{"compound": "ScRuAuZn", "space_group": "Pmmm, No. 47", "method": "DFT (r2SCAN)", "spectral width of the hyperbolic regime [eV]": 0.00, "mean imaginary dielectric constant ε₂ due to interband transitions at wavelengths of 800 to 2500 nm": 38}
{"compound": "HfNi₄Al₈", "space_group": "I4/mmm, No. 139", "method": "DFT (r2SCAN)", "average Bader volume of Hf [Å^3]": 15.5, "average Bader volume of Ni [Å^3]": 20.8, "average Bader volume of Al [Å^3]": 9.8}
{"compound": "CuNiMnTe3", "space_group": "P21/m", "method": "r2SCAN+rVV10", "average Cu Bader charge [e]": 0.15, "average Ni Bader charge [e]": -0.10, "average Mn Bader charge [e]": 0.86, "average Te Bader charge [e]": -0.30}
{"compound": "Zr2Co", "space_group": "I4/mcm", "method": "DFT (r2SCAN)", "mean Co spin moment together with the spin it induces in its surroundings [Bohr magnetons]": 0.64}
{"compound": "LiCoF₄", "space_group": "P2₁/c, No. 14", "measured": "ordered moment = 3.62 μB (for Co, at 2 K, by neutron diffraction, on a powder)", "method": "r2SCAN+U", "largest sphere-integrated spin magnetisation [Bohr magnetons]": 3.09, "min E(other magnetic orders) − min E(altermagnetic orders) [meV per magnetic atom]": -0.5}
{"compound": "Ca₂Fe₂O₅", "space_group": "Pbam, No. 55", "method": "r2SCAN+U", "iron 3d occupation number per atom": 5.7, "occupied Fe 3d band center relative to the valence band maximum [eV]": -5.27, "oxygen 2p occupation number per atom": 5.3, "occupied O 2p band center relative to the valence band maximum [eV]": -2.44}
{"compound": "Mg₃BN₃", "space_group": "P4/mmm, No. 123", "method": "r2SCAN shifted to the HSE06 gap", "refractive index n (λ → ∞)": 2.11, "optical permittivity ε_opt": 4.44, "refractive index at 589 nm": 2.19, "long-wavelength birefringence": 0.259, "refractive-index anisotropy at 589 nm": 0.317, "direct absorption edge (α = 1 μm⁻¹) [eV]": 1.55}
{"compound": "monoclinic Li₂CO₃", "measured": "density = 2.11 g/cm³ (273 K), bulk modulus = 31.5 GPa (powder, high-pressure neutron diffraction)", "method": "DFT (r2SCAN)", "modulus of rigidity [GPa]": 27.1, "elastic modulus (E) [GPa]": 70.6, "Poisson's ratio": 0.30, "density [g/cc]": 2.12, "bulk modulus B [GPa]": 50.3, "AU": 4.2}
{"compound": "PbAmF₇", "space_group": "P2₁, No. 4", "method": "DFT (r2SCAN)", "americium 5f occupation number per atom": 6.1, "occupied Am 5f band center relative to the valence band maximum [eV]": -0.46, "fluorine 2p occupation number per atom": 5.5, "occupied F 2p band center relative to the valence band maximum [eV]": -4.57}
{"compound": "Sc3RuB7", "space_group": "Cmcm", "method": "DFT (r2SCAN)", "average Bader volume of Sc [Å^3]": 9.8, "average Bader volume of Ru [Å^3]": 13.5, "average Bader volume of B [Å^3]": 9.8}
{"compound": "MgNiO₂", "space_group": "I4₁/amd, No. 141", "method": "DFT (r2SCAN)", "mean Ni spin moment together with the spin it induces in its surroundings [Bohr magnetons]": 1.87}
{"compound": "V₂CuSb₃", "space_group": "P-4m2, No. 115", "method": "DFT (r2SCAN)", "principal EFG component Vzz at the V site [×10²¹ V/m²]": -3.15, "electric field gradient asymmetry η at the vanadium nucleus": 0.46, "V quadrupolar coupling constant CQ (absolute value) [MHz]": 3.97, "highest nuclear quadrupole resonance frequency of vanadium [MHz]": 0.831, "principal EFG component Vzz at the Cu site [×10²¹ V/m²]": 0.24, "electric field gradient asymmetry η at the copper nucleus": 0.00}